Calculated properties

DFT-r2SCAN gives NaCuO2 in Pnma a V/N of 11.2 Å³/atom. In the lab, NaCuO2 (C2/m) shows a volume of 11.44 Å³/atom (diffraction).